Simulation summary

Compound, Symmetry, Case, Functional, Result, experiment
In2Al3BN6, P3m1, -, revPBE, computed smallest direct gap 0.275 eV, -
rock-salt titanium carbide, -, P = 8 GPa, MS2, density of states within about 0.2 eV of the Fermi level 0.130 states/eV per atom, -
CuRh2N2Cl2, R3m, -, PBEsol, formation energy 0.08 eV per atom, -
AuIn3, C2/m, -, PW91, volume 25.5 Å³ per atom, -
InAlO3, I4/mcm, -, LDA, volume 9.7 Å³ per atom, -
RuCo2Cu, Cm, +1.5% biaxial strain parallel to (100), LDA, computed band gap 0.00 eV, -
CsCl-type thallium bromide, -, keeping the TlI lattice, PBE0, computed smallest direct gap 3.458 eV, unstrained TlBr (Pm-3m): smallest direct gap 3.05 eV (optical)
ZrPtP2Cl2, P2/m, -, PBE, formation energy -0.47 eV per atom, -
C14 SrMg2, P6_3/mmc, -, MACE-MPA-0 (machine-learned potential), volume 31.5 Å³ per atom, volume 31.40 Å³/atom (diffraction)
P3-type sodium cobalt oxide, -, -, MACE-MPA-0 (machine-learned potential), energy relative to the R-3m structure 23.17 meV/atom, -
SbTaC2, P6_3mc, -, LDA, volume 17.4 Å³ per atom, -
ZrNi, Pnma, on the lattice of YNi, PBEsol, mean distance to the nearest neighbour 2.664 Å; mean distance from the Zr site to its 7 nearest neighbours 2.855 Å, -